First-principles data

At the HSE level, K5SnAs3 (space group P21/c) shows a calculated direct band gap of 1.30 eV.

According to HSE, kesterite Ag2ZnSnTe4 has a calculated direct band gap of 0.90 eV, a ρ_calc of 5.83 g/cm3 and an energy relative to competing phases of -13 meV per atom.

At the HSE level, Al2SiS (space group I-42d) shows a calculated direct band gap of 2.14 eV.

At the HSE level, Cu2Ga2Te3Se (space group C2) shows a calculated direct band gap of 1.27 eV.

According to HSE, Ti3SnO8 (space group Cmmm) has a calculated direct band gap of 3.36 eV.

According to HSE, LiHo3GeS7 (space group P6_3) (remark: 4f levels left out) has a calculated direct band gap of 3.05 eV.

At the HSE level, RuC4O4F6 (space group P-1) shows a calculated direct band gap of 2.11 eV.

At the HSE level, BaZrN2 (space group P4/nmm) shows a calculated direct band gap of 2.07 eV and a calculated band gap including spin-orbit coupling of 2.01 eV. As measured, BaZrN2 (P4/nmm) has a smallest direct gap of 1.99 eV (298 K, diffuse reflectance) and a band gap of 1.97 eV (polycrystal, optical absorption edge).

According to HSE, NaRh(SO4)2 (space group C2/m) has a calculated direct band gap of 3.50 eV.

At the HSE level, ZnBe3Te4 (space group P-43m) shows a calculated direct band gap of 2.71 eV.

At the HSE level, stannite Cu2HgGeTe4 shows a calculated direct band gap of 0.42 eV and a calculated band gap including spin-orbit coupling of 0.13 eV.

At the HSE level, Sr2ZnN2 (space group I4/mmm) shows a calculated direct band gap of 1.69 eV.